Computed values

PdCo2Sn4 intermetallic [R-3m, No. 166]; DFT-r2SCAN; crystal density: 8.808 g/cc; average nearest-neighbor distance ⟨d_NN⟩: 2.607 angstrom; length of lattice vector a: 4.083 angstrom; lattice parameter c: 27.38 angstrom; Co-site bond length averaged over the 8 nearest neighbours: 2.640 angstrom
Mo2Cu3Ni3 intermetallic [P-6m2, No. 187]; DFT-PBEsol; average volume per atom: 12.0 Å^3/atom
Nb2GaC MAX phase [P63/mmc, No. 194], +1.6% uniaxial deformation along [11-20]; PET-OMat-S (machine-learned potential); strain energy: 2.470 meV atom⁻¹; uniaxial tensile stress (negative in compression): 3.336 GPa
6H-SiC [P63mc, No. 186]; GFN1-xTB (tight binding); bulk modulus K: 204 GPa [measured: bulk modulus 226 GPa (6H polytype, single crystal, 300 K, single-crystal XRD in diamond anvil cell)]
lanthanum scandium aluminum oxide La2ScAlO6 [C2/m, No. 12]; DFT-PBEsol; minimum optical phonon frequency ω_min at the Γ point (imaginary modes negative): 83.88 cm^-1; mean electronic dielectric constant ε_∞: 4.993; directionally averaged long-wavelength refractive index: 2.235
Ti2Co4InAl [P4/mmm]; DFT-PBEsol; average volume per atom: 12.7 Å^3/atom
B2 RhAl [Pm-3m, No. 221], under biaxial strain of +0.75% in the (001) plane; DFT (LDA); average DOS within approximately ±0.2 eV of the Fermi level: 0.333 states/eV per atom; mean Fermi velocity ⟨v_F⟩: 5.021 10⁵ m/s
francium calcium phosphide Fr4CaP2 [R-3m, No. 166]; r²SCAN+SOC; average DOS within approximately ±0.2 eV of the Fermi level: 0.682 states/eV per atom